First-principles data

orthorhombic BaF$_{2}$ [Pnma, orthorhombic] | LDA | calculated energy gap 6.88 eV [experiment: BaF2 (cubic fluorite, Fm-3m): band gap = 11.0 eV]
TiY$_{2}$O$_{5}$ [Cmcm, orthorhombic] | B3LYP | calculated energy gap 5.03 eV
GaFeO$_{3}$ [R32, rhombohedral] | PBEsol+U | highest spin magnetic moment among all atomic sites 4.232 μB [experiment: GaFeO3 (Pc2_1n, Pna21): ordered moment = 3.9 μB (for Fe, Fe1 site)]
ZrFe$_{2}$PbO$_{6}$ [R3, rhombohedral] | SevenNet-l3i5 (machine-learned potential) | G$_{Hill}$ 49.24 GPa | Young's modulus (Voigt–Reuss–Hill average) 130.2 GPa | elastic stiffness coefficient c$_{11}$ 230.6 GPa | elastic stiffness coefficient c$_{12}$ 117.1 GPa | elastic stiffness coefficient c$_{13}$ 69.46 GPa | elastic stiffness coefficient c$_{33}$ 159.8 GPa
L12 Zn$_{3}$Mn [Pm$\bar{3}$m, cubic] | PET-OMat-S (machine-learned potential) (remark: not the ground state) | cell volume per atom 12.9 A^3/atom [experiment: volume = 14.38 Å³/atom (diffraction)]
Sc2ZnSiO6 [P21/c], +1.5% shear strain between [100] and [010] | LDA | calculated energy gap 4.29 eV
NbO [Pm$\bar{3}$m, cubic] | PBEsol | cell parameter a 4.191 Å | crystallographic density D$_{x}$ 7.369 g cm⁻³ | mean nearest-neighbour (NN) spacing 2.096 Å | shortest center-to-vertex distance in the Nb coordination polyhedron 2.096 Å | d$_{max}$ from Nb to its first coordination shell 2.096 Å [experiment: a = 4.21 Å (X-ray diffraction), density = 7.3 g/cm³ (cubic, theoretical density)]
AlIn$_{3}$Sc$_{4}$N$_{8}$ [Pm, monoclinic] | MACE-MPA-0 (machine-learned potential) (remark: without LO-TO splitting) | highest Γ-point phonon frequency 591 1/cm
AgCoO2 [P4/mmm], at 4 GPa | PBE (remark: not the ground state) | cell volume per atom 11.1 A^3/atom
Tl$_{3}$ClBr$_{2}$ [P$\bar{6}$m2, hexagonal], ε$_{biax}$ = +2.4% in the (0001) plane, all other strains zero | rSCAN | m$_{e}$* 0.31 m_e
WTi3Si4 [Pm] | rVV10 | E$_{f}$ -0.46 eV/atom
Ge$_{4}$WSnO$_{8}$ [P2/m, monoclinic] | PBE | cell volume per atom 14.6 A^3/atom